We ran DFT-PBEsol on a nanosheet of In2 S1 Te1 (remark: doubtful: the cell and its end members may not have kept one structure) and found that its energy of mixing from InTe and InS as such sheets is 11.63 meV/atom.

When orthorhombic O4 V1 W1 (space group Cmmm) is calculated with DFT-PBE, the net moment is 0.35 μB/atom.

When orthorhombic Ge2 Hf1 Pt1(100) surface (space group Pmn2$_1$) (film 7.7 angstroms in thickness) is calculated with DFT-PBEsol, the density of states within about 0.2 eV of the Fermi level is 0.634 states/eV per atom.

When monoclinic Fe1 La2 O2 S2(010) surface (space group C2/m) (film 3.9 angstroms in thickness) is calculated with DFT-PBEsol, the electron affinity is 2.84 eV.

We ran PET-OMat-S (machine-learned potential) on L12 PdPt$_3$ and found that its bulk modulus is 225 GPa.

When CuGaSe2 (space group P-4m2) is calculated with DFT-PBEsol, the theoretical gap between filled and empty levels is 0.000 eV.

When a neutral Ge vacancy in NbGe2 (space group P3212) (27-atom cell) is calculated with vdW-DF-cx, the density of states within about 0.4 eV of the Fermi level is 0.385 states/eV per atom.

When monoclinic Nb1 S4 Ta1 (space group P2/m) is calculated with RPBE (remark: doubtful: it includes the strain energy of another functional's geometry), the energy of formation is -0.86 eV/atom.

Experimentally, In2O3 (Ia-3) has an ionisation energy of 8.15 eV. We ran DFT (r2SCAN) on a (001) slab of monoclinic In$_2$O$_3$ (diindium trioxide) (space group C2/c) (film 7.9 angstroms in thickness) and found that its ionization energy is 6.59 eV.

When a neutral vacant germanium site (Va$_{Ge}$) in cubic Mg$_2$GeO$_4$ (magnesium orthogermanate) (space group Fd$\bar{3}$m) (cell size N$_{atoms}$ = 28) is calculated with MS2, the net spin moment of the cell is 4 μB.

We ran PET-OMat-S (machine-learned potential) on a neutral vacant cobalt site (Va$_{Co}$) (next to 9 Co and 3 Fe) in trigonal Co2 Fe1 Ni1 (space group P3m1) (36-atom supercell, elemental reference states) and found that its defect formation energy is 1.83 eV.

We ran DFT-PBE on a silicon-on-arsenic substitution (Si$_{As}$) in rhombohedral As1 Ga4 P2 Sb1 (space group R3m) (site fraction 1/4) (remark: doubtful: it includes the strain energy of another functional's geometry) and found that its substitution energy is 0.84 eV.

In the lab, WN (P-6m2) shows a formation enthalpy of -24.5 kJ/mol, or -0.127 eV/atom (δ, WC-type, 298 K). When delta-tungsten mononitride is calculated with DFT-PBE (remark: doubtful: it includes the strain energy of another functional's geometry), the energy of formation is -0.08 eV/atom.

When a neutral vacant nitrogen site (Va$_{N}$) (next to 4 Al) in trigonal Al2 Ga1 N3 (space group P3m1) (+2% biaxial strain in the (0001) plane (cubic {111}), 24-atom supercell, referenced to the pure elements) is calculated with PET-OMat-S (machine-learned potential), the defect formation energy is 4.54 eV.

We ran HSE06@PBE on a nanosheet of rhombohedral S1 Se1 W1 (space group R3m) (2-layer) (remark: doubtful) and found that its electron affinity is 2.97 eV.

When TaW2Mo2N5 (space group P-6m2) is calculated with DFT-PBE, the elastic constant C33 is 695.2 GPa and the elastic constant C44 is 116.7 GPa.

We ran DFT-PBEsol on I substituting for Br in PbFBr (space group P4/nmm) (1 in 8) and found that its lattice constant a is 4.148 Å, its lattice constant c is 7.707 Å, its mean distance from the doped site to its 13 nearest neighbours is 3.484 Å and its change in volume per atom is 2.345 %.

We ran PBE+D3 on rhombohedral As1 Ga2 N1(11$\bar{2}$0) surface (space group R3m) (film 7.3 angstroms in thickness) and found that its surface energy is 0.38 J/m2.

When a phosphorus-on-sulfur substitution (P$_{S}$) (site 4 of 4) in trigonal Cd2 Mg1 S2 Se1 (space group P3m1) (x_P = 6.25%) is calculated with DFT-PBE, the lattice constant a is 4.197 Å, the lattice constant c is 20.68 Å, the mean distance from the doped site to its 4 nearest neighbours is 2.545 Å and the change in volume per atom is 0.106 %.

We ran DFT-PBEsol on hexagonal Co1 Si1 Ti1 (space group P$\bar{6}$2m) and found that its volume is 12.6 Å³/atom.

We ran vdW-DF-cx on neutral interstitial hydrogen (H$_{i}$) in orthorhombic Mo1 N2 W1 (space group Pmm2) (32-atom supercell, elemental reference states) (remark: doubtful: it includes the strain energy of another functional's geometry) and found that its defect formation energy is 1.40 eV.

When orthorhombic Al1 Cd1 In1 O4 (space group Imma) is calculated with revPBE+D3(BJ) (remark: doubtful), the hole mass (harmonic mean over directions) is 1.419 m_e.

When zinc-blende cadmium(II) telluride(110) surface (space group F$\bar{4}$3m) (film 11.7 angstroms in thickness) is calculated with Stillinger-Weber (force field), the surface energy is 0.55 J/m2.

We ran rev-vdW-DF2 on a neutral molybdenum-on-selenium antisite defect (Mo$_{Se}$) (site 3 of 6) in trigonal Mo1 S1 Se3 W1 (space group P3m1) (cell size N$_{atoms}$ = 36) and found that its mean outward shift of the defect site's first shell of neighbours is -0.145 Å and its largest shift of a host atom is 0.147 Å.

We ran DFT-PBE on tetragonal C1 Ca1 O2 Sc2(100) surface (space group I4/mmm) (film 3.9 angstroms in thickness) and found that its electron affinity is 1.86 eV.

When tetragonal C3 Si12 Sn1 (space group I$\bar{4}$m2) is calculated with DFT (r2SCAN), the energy of formation is 0.35 eV/atom.

When Ca3MgF8 (space group Pm-3m) is calculated with MACE-MPA-0 (machine-learned potential) (remark: doubtful: the cell and its end members may not have kept one structure), the energy of mixing from CaF2 and MgF2 in the Fm-3m structure is 32.10 meV/atom.

When tetragonal Fe2 Ni1(110) surface (space group I4/mmm) (film 5.2 angstroms in thickness) is calculated with DFT-PBEsol, the mean distance to the nearest neighbour is 2.424 Å, the distance between the film's outermost nuclei is 3.420 Å and the shortest distance between two atoms is 2.413 Å.

We ran DFT-PBEsol on S substituting for I in a sheet of ZnI2 (1 in 24) and found that its ionization energy is 5.92 eV.

When hexagonal Al1 Mg3 (space group P6$_3$/mmc) is calculated with MEAM (force field), the highest zone-centre vibration of the computed cell is 294.0 cm⁻¹ and the energy of mixing from Mg and Al in the P63/mmc structure is -4.791 meV/atom.

As measured, Sn (Fd-3m) has a volume of 34.19 Å³/atom (diffraction). When diamond cubic elemental tin is calculated with DFT-PBEsol, the volume is 34.8 Å³/atom.

We ran PET-OMat-S (machine-learned potential) on orthorhombic Co1 Ge1 Ni1 Si1 (space group Pmn2$_1$) and found that its volume is 12.7 Å³/atom.